Ni<sub>2</sub>Se<sub>3</sub>S (R-3, rhombohedral) by r2SCAN+rVV10 => G 59.1 GPa, Young modulus 144 GPa
BaCu<sub>2</sub>Si<sub>2</sub> (I4/mmm, tetragonal) by DFT-PBE => E<sub>form</sub> -0.3 eV per atom
Cs2MgH4 (I4/mmm) by r2SCANh => calculated min. direct gap 4.34 eV, theoretical density 3.57 g/cm^3, decomposition energy ΔE<sub>d</sub> (compound minus competing phases) 7 meV atom⁻¹
Mg<sub>3</sub>W<sub>2</sub>Cl<sub>12</sub> (P-31m, trigonal) by r2SCAN+U => E<sub>form</sub> -1.6 eV per atom
RbPd<sub>3</sub>As<sub>2</sub> (Cmcm, orthorhombic) by r2SCAN+rVV10 => total magnetic moment per atom 0.0 Bohr magnetons per atom
CoPt5Ge (P4/mmm) by DFT-PBE => calculated bandgap energy 0.0 eV
Li2Cu2O3 (Immm) by DFT-HSE06 => calculated min. direct gap 3.97 eV, theoretical density 4.12 g/cm^3
Li<sub>5</sub>ON (R-3m, rhombohedral) by DFT-r2SCAN => total magnetic moment per atom 0.0 Bohr magnetons per atom
Y5Fe2O12 (C2/m) by PBE+U => calculated min. direct gap 0.99 eV
Mn<sub>3</sub>O<sub>4</sub> (Cmmm, orthorhombic) by DFT-r2SCAN => atomic volume 11 Å³/atom; vs lab value: Mn3O4 (I41/amd): volume = 11.22 Å³/atom (diffraction)
Li5Mn6O14 (P63) by a learned potential, on a structure that the potential relaxed and DFT didn't => mean atomic volume of the structure optimised with a machine-learned potential and not with DFT 9.80 Å³/atom, energy of formation ΔE<sub>f</sub> from a machine-learned interatomic potential at the geometry optimized with that potential rather than DFT -2.002 eV per atom, machine-learned force field energy above the hull of competing phases (MLFF-optimised geometry, not optimised by DFT) 111 meV atom⁻¹
BaZnCl4 (Pnna) by r2SCAN+rVV10 => total magnetic moment per atom 0.0 Bohr magnetons per atom